DFT results

Compound	Space group	System	Method	Remark	Volume [Å³ per atom]	expt.
CHfMo5N5	P3m1, #156	under biaxial strain of -1.5% in the (11-20) plane	GGA-PBEsol	-	10.0	-
CrN4Nb3	Imm2, #44	under biaxial strain of -0.5% in the (010) plane	r2SCAN meta-GGA	-	10.1	-
Al2Cu2HfO8Sn	Imm2, #44	-	GGA-PBEsol	-	11.0	-
BP	P6_3/mmc, #194	-	GFN1-xTB (tight binding)	-	15.7	BP (F-43m): volume = 11.77 Å³/atom (diffraction)
GeZr2O6	C222	-	GGA-PBE	-	22.6	-
CFKO3Sr	P-6m2, #187	under biaxial strain of +3% in the (11-20) plane	GGA-PBEsol	-	16.5	unstrained CFKO3Sr (P-6m2): volume = 16.07 Å³/atom (293 K, diffraction)
wurtzite OZn	-	under biaxial strain of -1.5% in the (0001) plane	PET-MAD-S 1.6 (machine-learned potential)	-	11.6	unstrained OZn (P63mc): volume = 11.90 Å³/atom (298 K, diffraction)
HgZnSTe	P3m1	-	Stillinger-Weber (force field)	-	26.7	-
Ag2NbO6V	R3, #146	-	PET-OMat-S (machine-learned potential)	-	12.2	-
ZrN	P-6m2	-	GGA-PBE	-	12.6	ZrN (Fm-3m): volume = 11.99 Å³/atom (diffraction)
BaHfO6SnSr	F-43m, #216	+1.5% uniaxial deformation along [110]	GGA-PBE	-	14.4	-
cubic double perovskite CrO6ReSr2	-	under biaxial strain of -1% in the (001) plane	GGA-PBE	doubtful	12.0	-
NbSSe3Ta	P3m1, #156	-	PBE+D3(BJ)	-	20.2	-
ScBN2	P3m1	-	MACE-MPA-0 (machine-learned potential)	-	10.0	-
AlBN2	P-3m1, #164	4.5 GPa	revPBE+D3(BJ)	-	10.4	-
HfNbSi4Ti2	Pmmm, #47	7.5 GPa	PET-MAD-S 1.6 (machine-learned potential)	-	14.7	-
AuBi3	P4/mmm, #123	-	SevenNet-0 (machine-learned potential)	-	32.2	-
Ba2O6OsTa	P4/mmm, #123	-	GGA-PBEsol	-	13.2	-
GePtSiV	Pm, #6	under biaxial strain of -1.5% in the (001) plane	rev-vdW-DF2	-	15.2	-
Ge4N8SiSn	R3m, #160	under biaxial strain of -0.5% in the (0001) plane	GGA-PBEsol	-	10.1	-
Mo2NiPt	P2/m, #10	-	MACE-MPA-0 (machine-learned potential)	-	14.5	-
GeNi2PtSi2	Pmm2, #25	8 GPa	PET-OMat-S (machine-learned potential)	-	12.7	-
Al8SSe3Te4	P3m1, #156	under biaxial strain of -3.6% in the (0001) plane	r2SCAN+D3(BJ)	-	26.1	-
alpha-CdIn2Se4	-	under biaxial strain of +0.5% in the (001) plane	MACE-MPA-0 (machine-learned potential)	-	30.9	-